formula, symmetry, method, result, expt.
hexagonal SrCuO2, P6/mmm, r2SCAN+U, decomposition energy ΔEd (compound minus competing phases) 332 meV atom⁻¹, -
hexagonal ZnZrN2, P63mc, HSE06, calculated energy gap 2.99 eV, -
monoclinic Na2NiSiO4, P2/m, r²SCAN, maximum local moment m_max 1.61 μB; magnetisation μ0M 0.00 T; energy by which FM order is favored over the best competing order -10 meV per magnetic atom, -
orthorhombic CsIn(AsO4)F, Pna21, HSEsol, calculated energy gap 4.95 eV, -
tetragonal SrAgAuGe, I4/mmm, r²SCAN, V/N 23.5 Å^3/atom, -
trigonal CdMn3S4, P3m1, HSE06, calculated energy gap 3.13 eV, -
orthorhombic LiMg2BiTe, I212121, r2SCAN+rVV10, bulk modulus B 34 GPa, -
CaB2O4, P63, r²SCAN, mass per unit volume 3.34 g cm⁻³; decomposition energy ΔEd (compound minus competing phases) 35 meV atom⁻¹; cohesive energy 6.56 eV atom⁻¹, "CaB2O4 (calciborite, Pccn): density 2.88 g/cm³ (measured specific gravity)"
beta-LiGaO2, -, r²SCAN, V/N 10.7 Å^3/atom, volume 10.75 Å³/atom (diffraction)
trigonal V6C5, -, r²SCAN, shear elastic modulus 186 GPa; modulus of elasticity in tension 447 GPa, -
Sc2S3, Fddd, "diffusion Monte Carlo on cohesion (with LDA's fixed nodes, against r2SCAN+rVV10)", DMC correction to E_coh -0.29 eV atom⁻¹, -
monoclinic AuInMoS4, P21/c, r2SCAN+rVV10, calculated minimum direct band gap 1.74 eV, -
rhombohedral LaAlO3, R-3c, HSE06, calculated minimum direct band gap 5.37 eV, band gap 5.6 eV (perovskite)
hexagonal LaAl4Si3, P-6m2, r²SCAN, net spin moment 0.00 μ_B/atom, -
BeCN2, Pc, r²SCAN, bulk modulus B 111 GPa, -
monoclinic Y3CuO5, P21/m, r2SCAN+rVV10, formation energy per atom -3.32 eV atom⁻¹, -